Relaxed structures from a DFT study of interstitial Ti in HfS2 (P-3m1)

They can include metastable forms and reference structures, such as a clean host or a free molecule. Learned potentials proposed many of the starting structures, and made any amorphous part.

A periodic cell (Hf18S36Ti, charge +4), relaxed in r2SCAN+rVV10 with forces of up to 0.14 eV/Å left:
55
Lattice="10.8913 0 0 5.4457 9.4321 0 0 0 11.7602" pbc="T T T"
Hf 3.688 0.034 0.019
Hf 7.217 0.03 0.014
Hf 1.876 3.177 0.021
Hf 9.021 3.171 0.022
Hf 3.639 6.235 0.027
Hf 7.254 6.234 0.027
Hf 10.887 6.285 0.039
Hf 5.444 3.143 0.162
S 10.89 1.967 1.472
S 3.6 2.077 1.515
S 7.293 2.075 1.508
S 9.06 5.234 1.472
S 12.72 5.238 1.47
S 5.448 5.275 1.515
S 7.15 8.447 1.466
S 10.896 8.397 1.466
S 14.627 8.447 1.473
Ti 10.887 0.006 2.937
S 1.716 0.988 4.399
S 5.443 1.041 4.403
S 9.193 0.991 4.408
S 3.621 4.196 4.4
S 7.277 4.199 4.404
S 10.898 4.16 4.355
S 9.05 7.363 4.364
S 12.739 7.358 4.365
S 5.454 7.468 4.403
Hf 10.892 6.287 5.714
Hf 5.449 3.149 5.835
Hf 9.091 3.212 5.85
Hf 12.703 3.198 5.845
Hf 7.322 6.265 5.85
Hf 14.471 6.253 5.851
Hf 9.12 9.41 5.855
Hf 12.644 9.408 5.858
Hf 0.001 0.001 6.193
S 3.598 2.086 7.236
S 7.301 2.086 7.234
S 5.45 5.281 7.231
S 10.898 2.17 7.34
S 9.113 5.263 7.261
S 12.673 5.262 7.251
S 10.892 8.34 7.257
S 14.462 8.349 7.331
S 7.327 8.352 7.34
S 1.878 1.087 10.295
S 9.018 1.084 10.294
S 5.443 7.266 10.293
S 5.445 1.092 10.376
S 3.67 4.173 10.38
S 7.224 4.174 10.381
S 10.896 4.152 10.403
S 12.741 7.349 10.401
S 9.044 7.358 10.4
Hf 0.01 0.002 11.439

A periodic cell (Hf18S36Ti, charge +2), relaxed in r2SCAN+rVV10:
55
Lattice="10.8913 0 0 5.4457 9.4321 0 0 0 11.7602" pbc="T T T"
Hf 7.245 0.049 0.018
Hf 3.665 0.054 0.01
Hf 1.863 3.181 0.004
Hf 9.045 3.18 0.006
Hf 3.641 6.287 0.023
Hf 7.263 6.282 0.01
Hf 5.452 3.169 0.125
Hf 10.898 6.31 0.069
S 3.617 2.111 1.497
S 7.293 2.109 1.498
S 10.904 2.082 1.5
S 5.456 5.294 1.497
S 9.063 5.252 1.465
S 12.724 5.254 1.468
S 7.238 8.439 1.502
S 10.895 8.421 1.465
S 14.559 8.432 1.502
Ti 10.893 0.02 2.936
S 1.782 1.042 4.366
S 9.102 1.034 4.365
S 5.447 1.052 4.398
S 3.614 4.215 4.397
S 7.279 4.215 4.402
S 10.886 4.178 4.367
S 5.437 7.391 4.367
S 9.049 7.365 4.37
S 12.725 7.361 4.368
Hf 10.891 6.3 5.742
Hf 5.44 3.162 5.796
Hf 12.697 3.188 5.845
Hf 9.098 9.429 5.847
Hf 9.082 3.191 5.856
Hf 7.295 6.289 5.858
Hf 14.48 6.288 5.859
Hf 12.674 9.42 5.854
Hf 10.881 0.013 5.956
S 3.614 2.107 7.237
S 7.271 2.099 7.237
S 5.439 5.272 7.239
S 10.891 2.139 7.3
S 9.101 5.267 7.259
S 12.673 5.268 7.256
S 7.282 8.383 7.297
S 10.887 8.362 7.252
S 14.495 8.382 7.306
S 1.844 1.089 10.318
S 9.059 1.089 10.325
S 5.452 7.332 10.331
S 5.454 1.109 10.373
S 3.671 4.204 10.373
S 7.24 4.204 10.367
S 10.902 4.197 10.388
S 9.071 7.376 10.387
S 12.724 7.369 10.391
Hf 10.903 0.03 11.675

A periodic cell (Hf18S36Ti, charge +2, atomic moments summing to 1.5 μB), relaxed in r2SCAN+rVV10:
55
Lattice="10.8913 0 0 5.4457 9.4321 0 0 0 11.7602" pbc="T T T"
Hf 3.665 0.022 0.007
Hf 7.24 0.019 0.01
Hf 1.853 3.162 0.005
Hf 9.041 3.162 0.018
Hf 3.64 6.26 0.016
Hf 7.26 6.252 0.016
Hf 5.444 3.144 0.117
Hf 10.896 6.293 0.052
S 14.573 8.415 1.446
S 10.908 2.04 1.451
S 3.613 2.084 1.489
S 7.291 2.08 1.492
S 9.065 5.235 1.467
S 12.723 5.237 1.462
S 5.452 5.271 1.496
S 7.221 8.427 1.451
S 10.898 8.399 1.463
Ti 0.002 0.002 2.936
S 1.768 1.021 4.427
S 5.444 1.04 4.411
S 9.12 1.009 4.421
S 3.615 4.198 4.41
S 7.276 4.198 4.407
S 10.891 4.165 4.378
S 5.434 7.397 4.422
S 9.049 7.356 4.383
S 12.73 7.351 4.385
Hf 5.441 3.146 5.821
Hf 10.897 6.292 5.757
Hf 9.084 3.183 5.857
Hf 12.701 3.175 5.858
Hf 7.299 6.271 5.856
Hf 14.49 6.271 5.869
Hf 9.101 9.42 5.863
Hf 12.675 9.415 5.866
Hf 10.885 0 6.079
S 3.616 2.096 7.258
S 7.272 2.092 7.252
S 10.891 2.146 7.336
S 5.445 5.255 7.254
S 9.099 5.253 7.269
S 12.674 5.256 7.267
S 10.889 8.35 7.267
S 7.302 8.358 7.332
S 14.477 8.36 7.341
S 1.865 1.075 10.291
S 9.039 1.078 10.298
S 5.452 7.29 10.3
S 5.452 1.087 10.367
S 3.668 4.179 10.367
S 7.242 4.182 10.364
S 10.896 4.181 10.383
S 9.067 7.346 10.38
S 12.724 7.341 10.377
Hf 0.009 0.006 11.554

A periodic cell (Hf18S36Ti), relaxed in r2SCAN+rVV10:
55
Lattice="10.8913 0 0 5.4457 9.4321 0 0 0 11.7602" pbc="T T T"
Hf 3.659 0.023 0.037
Hf 7.244 0.024 0.039
Hf 1.846 3.154 0.027
Hf 9.054 3.15 0.049
Hf 3.646 6.261 0.037
Hf 7.258 6.251 0.03
Hf 5.442 3.136 0.104
Hf 10.9 6.284 0.065
S 3.622 2.082 1.502
S 7.286 2.077 1.511
S 10.939 2.064 1.526
S 9.067 5.227 1.489
S 12.714 5.234 1.477
S 5.457 5.255 1.508
S 7.256 8.417 1.52
S 10.9 8.379 1.477
S 14.54 8.384 1.508
Ti 0.001 0.002 2.936
S 5.402 7.372 4.346
S 1.799 1.049 4.364
S 9.083 1.018 4.353
S 5.445 1.054 4.397
S 3.623 4.208 4.4
S 7.274 4.208 4.386
S 10.886 4.181 4.364
S 9.056 7.361 4.363
S 12.719 7.352 4.368
Hf 5.438 3.151 5.808
Hf 9.085 3.184 5.844
Hf 12.693 3.173 5.838
Hf 7.286 6.287 5.824
Hf 10.902 6.301 5.768
Hf 14.494 6.292 5.848
Hf 9.097 9.415 5.836
Hf 12.687 9.406 5.836
Hf 16.327 9.423 5.922
S 3.613 2.094 7.245
S 7.268 2.088 7.228
S 5.44 5.254 7.239
S 10.884 2.123 7.287
S 9.08 5.254 7.261
S 12.676 5.254 7.264
S 7.283 8.371 7.28
S 10.886 8.356 7.264
S 14.485 8.378 7.3
S 1.858 1.061 10.341
S 5.457 7.308 10.349
S 5.455 1.079 10.369
S 9.058 1.066 10.353
S 3.668 4.182 10.368
S 7.263 4.184 10.371
S 10.896 4.183 10.392
S 9.073 7.343 10.401
S 12.726 7.343 10.391
Hf 0.012 0.011 11.711

A periodic cell (Hf18S36Ti, charge +1, atomic moments summing to 2.2 μB), relaxed in r2SCAN+rVV10 with forces of up to 0.11 eV/Å left:
55
Lattice="10.8913 0 0 5.4457 9.4321 0 0 0 11.7602" pbc="T T T"
Hf 9.052 3.17 0.002
Hf 3.647 6.28 0
Hf 10.902 6.31 0.027
Hf 5.45 3.164 0.076
S 10.912 2.073 1.43
S 9.071 5.25 1.442
S 12.723 5.25 1.44
S 7.229 8.431 1.426
S 10.897 8.416 1.439
S 14.568 8.43 1.433
S 3.623 2.109 1.467
S 7.285 2.103 1.472
S 5.455 5.279 1.47
Ti 10.894 0.024 2.933
S 1.775 1.042 4.435
S 9.111 1.042 4.441
S 5.442 1.055 4.426
S 3.62 4.222 4.426
S 7.269 4.224 4.424
S 10.886 4.192 4.396
S 5.428 7.401 4.434
S 9.057 7.37 4.393
S 12.718 7.363 4.398
Hf 5.44 3.161 5.839
Hf 10.891 6.307 5.789
Hf 9.076 3.198 5.873
Hf 12.696 3.192 5.867
Hf 7.29 6.306 5.863
Hf 14.484 6.292 5.878
Hf 9.099 9.423 5.873
Hf 12.674 9.422 5.871
Hf 10.876 0.001 6.077
S 3.61 2.101 7.267
S 7.269 2.097 7.264
S 10.889 2.152 7.337
S 5.441 5.272 7.263
S 9.088 5.269 7.285
S 12.674 5.265 7.292
S 7.296 8.379 7.349
S 10.887 8.365 7.293
S 14.474 8.376 7.352
S 1.866 1.096 10.274
S 5.454 1.106 10.333
S 9.045 1.093 10.28
S 3.667 4.207 10.334
S 7.252 4.204 10.341
S 5.452 7.32 10.288
S 10.902 4.202 10.361
S 9.071 7.374 10.364
S 12.731 7.37 10.359
Hf 10.911 0.038 11.55
Hf 1.858 3.18 11.747
Hf 3.666 0.05 11.755
Hf 7.241 0.048 11.754
Hf 7.263 6.275 11.754

A periodic cell (Hf18S36Ti, charge +3, atomic moments summing to 0.8 μB), relaxed in r2SCAN+rVV10:
55
Lattice="10.8913 0 0 5.4457 9.4321 0 0 0 11.7602" pbc="T T T"
Hf 3.681 0.047 0.006
Hf 7.23 0.047 0.008
Hf 1.867 3.193 0.007
Hf 9.035 3.187 0.009
Hf 3.639 6.27 0.014
Hf 7.262 6.265 0.009
Hf 5.451 3.167 0.136
Hf 10.891 6.304 0.051
S 10.896 2.032 1.471
S 3.609 2.102 1.495
S 7.296 2.101 1.496
S 5.452 5.297 1.498
S 9.061 5.252 1.465
S 12.724 5.257 1.466
S 7.195 8.448 1.464
S 10.897 8.417 1.463
S 14.589 8.446 1.464
Ti 10.893 0.021 2.932
S 1.751 1.027 4.402
S 9.145 1.025 4.401
S 5.445 1.055 4.402
S 3.616 4.215 4.4
S 7.279 4.217 4.403
S 10.891 4.175 4.367
S 5.445 7.441 4.394
S 9.046 7.373 4.372
S 12.733 7.37 4.37
Hf 10.892 6.304 5.73
Hf 5.447 3.166 5.816
Hf 9.082 3.207 5.856
Hf 12.701 3.202 5.853
Hf 7.305 6.284 5.858
Hf 14.474 6.279 5.859
Hf 9.112 9.43 5.859
Hf 12.66 9.426 5.859
Hf 10.886 0.023 6.098
S 3.611 2.108 7.241
S 7.281 2.102 7.241
S 5.442 5.284 7.239
S 10.893 2.169 7.333
S 9.107 5.274 7.261
S 12.672 5.276 7.258
S 7.305 8.376 7.326
S 10.891 8.361 7.259
S 14.477 8.374 7.324
S 1.863 1.099 10.302
S 9.036 1.098 10.298
S 5.449 7.303 10.294
S 5.45 1.11 10.366
S 3.67 4.196 10.37
S 7.234 4.197 10.365
S 10.898 4.186 10.387
S 9.062 7.371 10.384
S 12.727 7.366 10.389
Hf 10.9 0.019 11.527

A periodic cell (Hf18S36Ti, charge +4), relaxed in r2SCAN+rVV10:
55
Lattice="10.8913 0 0 5.4457 9.4321 0 0 0 11.7602" pbc="T T T"
Hf 9.093 3.18 0.315
S 5.495 5.258 1.329
S 12.705 5.269 1.339
S 10.868 8.444 1.348
S 14.539 8.454 1.33
S 3.656 2.082 1.352
S 7.219 2.094 1.434
S 10.98 2.096 1.437
S 9.103 5.353 1.436
S 7.327 8.441 1.35
S 9.11 1.113 4.343
S 7.331 4.2 4.344
S 10.9 4.206 4.347
S 1.825 1.091 4.388
S 5.507 1.082 4.383
S 3.666 4.261 4.356
S 9.115 7.337 4.389
S 12.778 7.347 4.361
S 5.451 7.352 4.362
Ti 9.126 3.177 5.45
Hf 3.662 0.026 5.798
Hf 1.913 3.196 5.766
Hf 5.437 3.193 5.756
Hf 7.249 6.348 5.77
Hf 10.98 6.356 5.768
Hf 5.477 9.41 5.772
Hf 12.742 9.409 5.77
Hf 3.669 6.318 5.901
S 3.672 2.138 7.224
S 7.381 2.176 7.186
S 10.832 2.18 7.181
S 5.514 5.245 7.245
S 9.111 5.163 7.181
S 7.28 8.407 7.227
S 10.943 8.412 7.229
S 12.716 5.25 7.25
S 14.558 8.447 7.254
Hf 9.102 3.171 8.718
S 1.802 1.112 10.219
S 5.498 1.103 10.209
S 9.103 7.334 10.211
S 9.104 1.181 10.289
S 3.652 4.217 10.255
S 7.372 4.181 10.287
S 10.835 4.18 10.287
S 5.482 7.379 10.251
S 12.717 7.38 10.252
Hf 3.653 0.037 11.551
Hf 0.083 0.001 11.714
Hf 7.219 -0.001 11.714
Hf 5.405 3.147 11.712
Hf 1.892 3.158 11.723
Hf 3.655 6.329 11.682
Hf 7.288 6.388 11.705
Hf 10.918 6.382 11.709

A periodic cell (Hf18S36Ti, charge +3, atomic moments summing to 0.8 μB), relaxed in r2SCAN+rVV10 with forces of up to 0.12 eV/Å left:
55
Lattice="10.8913 0 0 5.4457 9.4321 0 0 0 11.7602" pbc="T T T"
Hf 9.095 3.172 0.276
S 3.657 2.082 1.347
S 5.494 5.262 1.322
S 12.706 5.265 1.328
S 7.326 8.44 1.349
S 10.877 8.442 1.345
S 14.547 8.447 1.325
S 7.225 2.093 1.427
S 10.978 2.098 1.428
S 9.106 5.343 1.423
S 1.835 1.089 4.389
S 5.498 1.086 4.389
S 9.113 1.118 4.368
S 7.332 4.207 4.358
S 10.891 4.206 4.351
S 3.665 4.271 4.353
S 5.446 7.35 4.355
S 9.112 7.349 4.39
S 12.781 7.348 4.357
Ti 9.111 3.173 5.633
Hf 1.881 3.214 5.744
Hf 5.452 3.211 5.747
Hf 7.247 6.323 5.749
Hf 10.976 6.325 5.742
Hf 3.664 0.029 5.831
Hf 5.466 9.419 5.756
Hf 12.754 9.42 5.763
Hf 3.666 6.321 5.895
S 7.321 2.15 7.224
S 3.665 2.158 7.211
S 10.886 2.159 7.22
S 9.115 5.223 7.223
S 7.272 8.397 7.22
S 10.947 8.397 7.218
S 5.503 5.257 7.254
S 12.72 5.259 7.252
S 14.559 8.441 7.26
Hf 9.101 3.172 8.654
S 1.811 1.104 10.216
S 5.501 1.099 10.213
S 3.655 4.214 10.249
S 9.104 7.336 10.208
S 5.484 7.379 10.247
S 12.717 7.38 10.242
S 9.105 1.171 10.276
S 7.368 4.182 10.279
S 10.84 4.182 10.278
Hf 3.658 0.032 11.56
Hf 0.08 0.007 11.708
Hf 7.233 0 11.71
Hf 5.415 3.15 11.709
Hf 1.888 3.154 11.712
Hf 3.652 6.327 11.668
Hf 7.291 6.383 11.703
Hf 10.918 6.377 11.702

A periodic cell (Hf36S72Ti, charge +2, atomic moments summing to 1.6 μB), relaxed in r2SCAN+rVV10:
109
Lattice="10.8913 -6.2881 -5.8801 0 12.5762 -5.8801 10.8913 6.2881 5.8801" pbc="T T T"
Ti 10.891 6.287 -8.821
S 10.892 -2.117 -7.295
S 9.074 1.053 -7.31
S 12.708 1.053 -7.309
S 7.272 4.198 -7.321
S 10.892 4.245 -7.292
S 14.511 4.197 -7.321
S 5.449 7.333 -7.312
S 9.125 7.311 -7.3
S 12.657 7.311 -7.302
S 16.333 7.332 -7.312
S 3.612 10.493 -7.293
S 7.266 10.48 -7.31
S 10.89 10.466 -7.321
S 14.518 10.48 -7.311
S 18.17 10.493 -7.293
Hf 10.891 -0.001 -5.881
Hf 9.034 3.119 -5.861
Hf 12.747 3.121 -5.861
Hf 7.218 6.263 -5.865
Hf 14.563 6.262 -5.865
Hf 5.446 9.432 -5.881
Hf 16.337 9.431 -5.881
Hf 9.077 9.477 -5.862
Hf 12.705 9.479 -5.863
Hf 10.891 6.286 -5.657
S 10.891 -4.246 -4.47
S 9.075 -1.054 -4.451
S 12.708 -1.054 -4.452
S 10.891 2.115 -4.466
S 3.626 8.384 -4.451
S 7.277 8.371 -4.468
S 14.504 8.371 -4.469
S 18.157 8.384 -4.451
S 1.766 11.552 -4.461
S 20.016 11.553 -4.459
S 7.242 2.097 -4.448
S 14.54 2.097 -4.449
S 5.44 5.225 -4.449
S 9.037 5.218 -4.397
S 12.745 5.218 -4.396
S 16.342 5.225 -4.449
S 10.892 8.428 -4.396
S 5.442 11.531 -4.449
S 9.086 11.539 -4.449
S 12.696 11.539 -4.448
S 16.341 11.53 -4.449
S 1.854 1.069 -1.484
S 19.928 1.069 -1.485
S 10.891 16.723 -1.486
S 5.45 1.062 -1.432
S 9.068 1.054 -1.446
S 12.714 1.053 -1.445
S 16.332 1.062 -1.431
S 3.649 4.19 -1.433
S 7.255 4.188 -1.429
S 10.891 4.193 -1.436
S 14.527 4.188 -1.428
S 18.134 4.19 -1.432
S 5.447 7.327 -1.446
S 9.077 7.336 -1.435
S 12.706 7.336 -1.435
S 16.335 7.327 -1.445
S 7.27 10.484 -1.445
S 10.891 10.488 -1.427
S 14.512 10.484 -1.444
S 9.086 13.613 -1.432
S 12.696 13.612 -1.432
Hf 3.673 0.025 -0.016
Hf 7.267 0.008 0
Hf 10.891 0.023 -0.031
Hf 14.516 0.008 0
Hf 18.11 0.025 -0.016
Hf 1.857 3.167 -0.02
Hf 5.468 3.156 0.029
Hf 9.081 3.151 -0.001
Hf 12.702 3.151 0
Hf 16.315 3.156 0.03
Hf 19.927 3.167 -0.02
Hf 3.642 6.288 -0.001
Hf 7.271 6.287 -0.001
Hf 10.891 6.287 -0.001
Hf 14.512 6.287 0
Hf 18.14 6.287 0
Hf 5.468 9.42 -0.031
Hf 9.081 9.424 -0.001
Hf 12.701 9.424 0
Hf 16.315 9.42 -0.03
Hf 7.267 12.568 -0.001
Hf 10.891 12.552 0.03
Hf 14.515 12.568 0
Hf 9.078 15.673 -0.018
Hf 12.705 15.673 -0.018
S 3.62 2.09 1.441
S 7.27 2.092 1.444
S 10.891 2.088 1.427
S 14.512 2.091 1.445
S 18.163 2.09 1.44
S 5.448 5.248 1.445
S 9.077 5.24 1.435
S 12.705 5.24 1.435
S 16.335 5.248 1.445
S 7.255 8.387 1.427
S 10.891 8.382 1.435
S 14.527 8.387 1.428
S 9.068 11.522 1.445
S 12.714 11.522 1.445
S 10.891 14.685 1.44
Hf 10.892 6.289 5.656

A periodic cell (Hf36S72Ti, charge +4), relaxed in r2SCAN+rVV10:
109
Lattice="10.8913 -6.2881 -5.8801 0 12.5762 -5.8801 10.8913 6.2881 5.8801" pbc="T T T"
S 10.897 -2.077 -7.306
S 9.079 1.144 -7.267
S 12.695 1.058 -7.298
S 7.346 4.148 -7.266
S 10.812 4.147 -7.267
S 14.511 4.184 -7.304
S 5.463 7.335 -7.305
S 9.079 7.325 -7.296
S 12.694 7.333 -7.306
S 16.366 7.355 -7.299
S 3.634 10.498 -7.328
S 7.257 10.496 -7.33
S 10.901 10.496 -7.328
S 14.527 10.496 -7.326
S 18.196 10.459 -7.333
Hf 9.079 -3.138 -5.884
Hf 3.634 6.289 -5.883
Hf 14.525 6.291 -5.884
Hf 1.887 9.466 -5.918
Hf 5.459 9.463 -5.887
Hf 9.079 9.488 -5.913
Hf 12.701 9.46 -5.887
Hf 16.277 9.465 -5.919
Hf 10.966 -0.049 -5.832
Hf 12.787 3.109 -5.832
Hf 7.254 6.38 -5.831
Hf 10.903 6.377 -5.831
Hf 3.662 12.596 -5.846
Hf 14.497 12.595 -5.846
Hf 9.079 3.146 -5.495
S 10.894 -4.21 -4.458
S 9.078 -1.024 -4.463
S 5.465 5.232 -4.463
S 12.694 5.232 -4.464
S 16.358 5.253 -4.458
S 3.618 8.398 -4.459
S 14.543 8.399 -4.459
S 18.247 8.44 -4.491
S 19.971 11.423 -4.495
S 1.798 11.518 -4.455
S 16.36 11.517 -4.455
S 12.737 -1.058 -4.437
S 7.204 2.063 -4.362
S 10.954 2.063 -4.361
S 14.548 2.081 -4.438
S 9.078 5.312 -4.363
S 7.267 8.418 -4.437
S 10.889 8.416 -4.438
S 5.453 11.529 -4.434
S 9.079 11.53 -4.44
S 12.705 11.527 -4.435
Hf 19.969 9.433 -2.961
S 9.079 13.674 -1.451
S 10.856 16.748 -1.454
S 1.832 1.044 -1.448
S 5.441 1.044 -1.428
S 12.718 1.045 -1.426
S 16.327 1.044 -1.448
S 19.97 1.02 -1.415
S 9.078 1.055 -1.433
S 3.641 4.181 -1.448
S 7.267 4.193 -1.432
S 10.89 4.194 -1.434
S 14.518 4.18 -1.448
S 18.152 4.211 -1.427
S 5.464 7.338 -1.447
S 9.079 7.348 -1.432
S 12.694 7.337 -1.448
S 16.352 7.346 -1.418
S 7.277 10.477 -1.446
S 10.88 10.476 -1.446
S 14.536 10.471 -1.425
S 12.684 13.642 -1.417
Ti 9.084 15.725 -0.343
Hf 0.065 0.046 -0.037
Hf 7.273 0.021 0.005
Hf 10.885 0.022 0.005
Hf 18.093 0.042 -0.038
Hf 1.844 3.142 -0.007
Hf 5.47 3.142 0.005
Hf 9.079 3.146 0.009
Hf 12.687 3.144 0.004
Hf 16.315 3.141 -0.007
Hf 18.082 6.239 0.048
Hf 3.676 6.266 -0.034
Hf 7.279 6.276 0.004
Hf 10.879 6.276 0.004
Hf 14.481 6.264 -0.034
Hf 5.466 9.415 -0.006
Hf 9.078 9.397 0.033
Hf 12.691 9.414 -0.007
Hf 16.259 9.397 0.049
Hf 7.256 12.508 -0.038
Hf 10.901 12.507 -0.039
S 3.632 2.104 1.446
S 7.266 2.098 1.448
S 10.893 2.099 1.449
S 14.526 2.105 1.444
S 18.157 2.077 1.421
S 5.448 5.244 1.435
S 9.08 5.24 1.449
S 12.709 5.245 1.436
S 16.312 5.23 1.444
S 7.258 8.386 1.447
S 10.899 8.385 1.446
S 14.5 8.368 1.443
S 12.69 11.54 1.421
S 9.079 11.554 1.422
S 10.802 14.73 1.386

A periodic cell (Hf36S72Ti, charge +2, atomic moments summing to 1.5 μB), relaxed in r2SCAN+rVV10:
109
Lattice="10.8913 -6.2881 -5.8801 0 12.5762 -5.8801 10.8913 6.2881 5.8801" pbc="T T T"
Ti 10.891 6.287 -8.821
S 10.892 -2.117 -7.295
S 9.074 1.053 -7.31
S 12.708 1.053 -7.309
S 7.272 4.198 -7.321
S 10.892 4.245 -7.292
S 14.511 4.197 -7.321
S 5.449 7.333 -7.312
S 9.125 7.311 -7.3
S 12.657 7.311 -7.302
S 16.333 7.332 -7.312
S 3.612 10.493 -7.293
S 7.266 10.48 -7.31
S 10.89 10.466 -7.321
S 14.518 10.48 -7.311
S 18.17 10.493 -7.293
Hf 10.891 -0.001 -5.881
Hf 9.034 3.119 -5.861
Hf 12.747 3.121 -5.861
Hf 7.218 6.263 -5.865
Hf 14.563 6.262 -5.865
Hf 5.446 9.432 -5.881
Hf 16.337 9.431 -5.881
Hf 9.077 9.477 -5.862
Hf 12.705 9.479 -5.863
Hf 10.891 6.286 -5.657
S 10.891 -4.246 -4.47
S 9.075 -1.054 -4.451
S 12.708 -1.054 -4.452
S 10.891 2.115 -4.466
S 3.626 8.384 -4.451
S 7.277 8.371 -4.468
S 14.504 8.371 -4.469
S 18.157 8.384 -4.451
S 1.766 11.552 -4.461
S 20.016 11.553 -4.459
S 7.242 2.097 -4.448
S 14.54 2.097 -4.449
S 5.44 5.225 -4.449
S 9.037 5.218 -4.397
S 12.745 5.218 -4.396
S 16.342 5.225 -4.449
S 10.892 8.428 -4.396
S 5.442 11.531 -4.449
S 9.086 11.539 -4.449
S 12.696 11.539 -4.448
S 16.341 11.53 -4.449
S 1.854 1.069 -1.484
S 19.928 1.069 -1.485
S 10.891 16.723 -1.486
S 5.45 1.062 -1.432
S 9.068 1.054 -1.446
S 12.714 1.053 -1.445
S 16.332 1.062 -1.431
S 3.649 4.19 -1.433
S 7.255 4.188 -1.429
S 10.891 4.193 -1.436
S 14.527 4.188 -1.428
S 18.134 4.19 -1.432
S 5.447 7.327 -1.446
S 9.077 7.336 -1.435
S 12.706 7.336 -1.435
S 16.335 7.327 -1.445
S 7.27 10.484 -1.445
S 10.891 10.488 -1.427
S 14.512 10.484 -1.444
S 9.086 13.613 -1.432
S 12.696 13.612 -1.432
Hf 3.673 0.025 -0.016
Hf 7.267 0.008 0
Hf 10.891 0.023 -0.031
Hf 14.516 0.008 0
Hf 18.11 0.025 -0.016
Hf 1.857 3.167 -0.02
Hf 5.468 3.156 0.029
Hf 9.081 3.151 -0.001
Hf 12.702 3.151 0
Hf 16.315 3.156 0.03
Hf 19.927 3.167 -0.02
Hf 3.642 6.288 -0.001
Hf 7.271 6.287 -0.001
Hf 10.891 6.287 -0.001
Hf 14.512 6.287 0
Hf 18.14 6.287 0
Hf 5.468 9.42 -0.031
Hf 9.081 9.424 -0.001
Hf 12.701 9.424 0
Hf 16.315 9.42 -0.03
Hf 7.267 12.568 -0.001
Hf 10.891 12.552 0.03
Hf 14.515 12.568 0
Hf 9.078 15.673 -0.018
Hf 12.705 15.673 -0.018
S 3.62 2.09 1.441
S 7.27 2.092 1.444
S 10.891 2.088 1.427
S 14.512 2.091 1.445
S 18.163 2.09 1.44
S 5.448 5.248 1.445
S 9.077 5.24 1.435
S 12.705 5.24 1.435
S 16.335 5.248 1.445
S 7.255 8.387 1.427
S 10.891 8.382 1.435
S 14.527 8.387 1.428
S 9.068 11.522 1.445
S 12.714 11.522 1.445
S 10.891 14.685 1.44
Hf 10.892 6.289 5.656

A periodic cell (Hf36S72Ti, charge +1, atomic moments summing to 0.9 μB), relaxed in r2SCAN+rVV10:
109
Lattice="10.8913 -6.2881 -5.8801 0 12.5762 -5.8801 10.8913 6.2881 5.8801" pbc="T T T"
Ti 10.892 6.289 -8.82
S 10.894 -2.117 -7.289
S 9.074 1.045 -7.315
S 12.709 1.044 -7.316
S 7.27 4.196 -7.337
S 10.89 4.225 -7.341
S 14.513 4.196 -7.334
S 5.441 7.338 -7.314
S 9.094 7.313 -7.337
S 12.688 7.314 -7.337
S 16.344 7.339 -7.315
S 3.61 10.494 -7.287
S 7.261 10.482 -7.316
S 10.892 10.472 -7.337
S 14.524 10.483 -7.317
S 18.173 10.492 -7.288
Hf 7.261 0.001 -5.879
Hf 10.892 0.001 -5.88
Hf 9.039 3.131 -5.874
Hf 12.741 3.13 -5.874
Hf 3.634 6.289 -5.878
Hf 7.235 6.264 -5.874
Hf 14.549 6.267 -5.874
Hf 18.15 6.289 -5.879
Hf 5.447 9.433 -5.88
Hf 16.337 9.433 -5.88
Hf 9.083 9.47 -5.875
Hf 12.702 9.472 -5.875
Hf 10.892 6.289 -5.762
S 7.252 2.105 -4.451
S 10.889 2.119 -4.471
S 14.531 2.105 -4.453
S 5.444 5.226 -4.453
S 16.339 5.227 -4.454
S 7.283 8.372 -4.473
S 14.501 8.375 -4.471
S 9.09 11.534 -4.457
S 12.693 11.534 -4.456
S 10.893 -4.222 -4.418
S 9.075 -1.041 -4.444
S 12.709 -1.042 -4.445
S 9.052 5.226 -4.424
S 12.734 5.225 -4.424
S 3.633 8.384 -4.444
S 10.893 8.414 -4.426
S 18.15 8.384 -4.443
S 5.451 11.528 -4.446
S 16.331 11.527 -4.445
S 1.798 11.553 -4.422
S 19.986 11.552 -4.422
S 1.84 1.065 -1.455
S 19.941 1.065 -1.454
S 10.891 16.741 -1.453
S 5.448 1.064 -1.427
S 9.067 1.054 -1.444
S 12.716 1.054 -1.444
S 16.336 1.063 -1.425
S 3.64 4.186 -1.429
S 7.251 4.187 -1.426
S 10.891 4.194 -1.434
S 14.531 4.189 -1.425
S 18.144 4.185 -1.427
S 5.445 7.326 -1.444
S 9.077 7.337 -1.433
S 12.706 7.337 -1.433
S 16.339 7.327 -1.444
S 7.27 10.488 -1.443
S 10.892 10.491 -1.425
S 14.515 10.488 -1.443
S 9.09 13.62 -1.423
S 12.694 13.621 -1.422
Hf 3.658 0.027 -0.005
Hf 7.258 0.001 -0.002
Hf 10.892 0.02 -0.034
Hf 14.524 0 -0.001
Hf 18.125 0.023 -0.005
Hf 9.078 3.15 -0.001
Hf 12.705 3.15 -0.001
Hf 1.853 3.16 -0.005
Hf 5.458 3.152 0.032
Hf 16.324 3.152 0.032
Hf 19.934 3.161 -0.005
Hf 3.631 6.289 0
Hf 7.265 6.288 0
Hf 10.892 6.29 0
Hf 14.518 6.29 0.001
Hf 5.46 9.426 -0.032
Hf 9.079 9.428 0.001
Hf 12.706 9.428 0.002
Hf 16.325 9.426 -0.032
Hf 10.892 12.558 0.035
Hf 9.082 15.683 -0.004
Hf 12.7 15.684 -0.003
S 7.269 2.091 1.443
S 10.891 2.087 1.425
S 14.514 2.09 1.444
S 9.078 5.241 1.433
S 12.706 5.242 1.434
S 5.445 5.251 1.444
S 16.338 5.252 1.444
S 7.253 8.39 1.426
S 10.892 8.385 1.434
S 14.532 8.391 1.427
S 9.067 11.524 1.445
S 12.716 11.524 1.445
S 3.622 2.094 1.458
S 18.162 2.094 1.455
S 10.891 14.682 1.458
Hf 10.892 6.289 5.764
